{"compound": "rhombohedral Li₂TaSbO₆", "space_group": "R3", "method": "MACE-MPA-0 (machine-learned potential)", "average volume per atom [Å3/atom]": 10.8}
{"compound": "monoclinic vanadous chloride", "space_group": "C2/m", "system": "+1.5% biaxial strain parallel to (001)", "method": "PET-OMat-S+D3(BJ) (machine-learned potential)", "remark": "doubtful: it relaxed to a cell whose proportions differ from the given one's by over 8%", "average volume per atom [Å3/atom]": 21.0}
{"compound": "cubic gallium(III) antimonide", "method": "PBE+SOC", "average volume per atom [Å3/atom]": 30.0}
{"compound": "In2TeS", "space_group": "Ima2", "method": "PBEsol", "average volume per atom [Å3/atom]": 27.7}
{"compound": "double perovskite Cs₂InSbBr₆", "system": "-2% biaxial strain parallel to (111)", "method": "PBEsol", "average volume per atom [Å3/atom]": 37.7}
{"compound": "trigonal Mo₇Rh₃", "space_group": "P3m1", "method": "PBEsol", "average volume per atom [Å3/atom]": 14.9}
{"compound": "tetragonal InGa₄", "space_group": "P4/nbm", "method": "AM05", "average volume per atom [Å3/atom]": 20.2}
{"compound": "monoclinic ScInN₂", "space_group": "Cm", "method": "PBE", "average volume per atom [Å3/atom]": 15.2}
{"compound": "bridgmanite (magnesium metasilicate)", "system": "at 2.5 GPa", "method": "PET-OMat-S (machine-learned potential)", "average volume per atom [Å3/atom]": 8.3, "experimental value": "MgSiO3 (Pnma) at ambient pressure: volume = 8.12 Å³/atom (diffraction)"}
{"compound": "Nd2O3", "space_group": "P-3m1", "system": "+0.5% biaxial strain in the (0001) plane", "method": "PBEsol", "average volume per atom [Å3/atom]": 14.5, "experimental value": "unstrained Nd2O3 (P321): volume = 15.35 Å³/atom (diffraction)"}
{"compound": "trigonal Cd₂AsCl", "space_group": "P3m1", "system": "uniaxial strain ∥ [0001]: -1%", "method": "MACE-MPA-0 (machine-learned potential)", "remark": "doubtful: it relaxed to a cell whose proportions differ from the given one's by over 8%", "average volume per atom [Å3/atom]": 31.7}
{"compound": "orthorhombic AlGaAsP", "space_group": "Pmm2", "system": "+1.2% biaxial strain parallel to (010)", "method": "PET-OMAD-S (machine-learned potential)", "average volume per atom [Å3/atom]": 21.8}
{"compound": "rhombohedral LiWO₂", "space_group": "R3̄m", "method": "PET-OMat-S (machine-learned potential)", "average volume per atom [Å3/atom]": 9.6}
{"compound": "monoclinic Li₂MnF₅", "space_group": "C2/c", "method": "PBE+U", "average volume per atom [Å3/atom]": 11.1, "experimental value": "volume = 10.62 Å³/atom (diffraction)"}
{"compound": "cubic aluminium arsenide", "system": "uniaxial strain ∥ [001]: +1.2%", "method": "SCAN", "average volume per atom [Å3/atom]": 22.9, "experimental value": "unstrained AlAs (F-43m): volume = 22.67 Å³/atom (diffraction)"}
{"compound": "trigonal TiSiC₂", "space_group": "P3m1", "system": "uniaxial strain ∥ [0001]: -3%", "method": "PBE", "average volume per atom [Å3/atom]": 11.6}